First-principles data

Mo₂P₃F₃ [Cmmm] (at p = 3 GPa) was studied in PBE, where its atomic volume equals 20 Å³ per atom. When unstrained NaOH (P21/m) is measured, the volume is 10.98 Å³/atom (diffraction). monoclinic sodium hydroxide [P2₁/m] (biaxial ε_∥ = -2%, (001) plane) was studied in PBE, where its atomic volume equals 11 Å³ per atom. Ga3AsSb2 [I-4m2] (+4.5% biaxial strain in the (001) plane) was studied in LDA, where its atomic volume equals 27 Å³ per atom. Al₂GaIn₂P₅ [Cm] (ε_biax = -3% in the (010) plane, all other strains zero) was studied in HSE06@PBE, where its theoretical minimum vertical band gap equals 2.611 eV.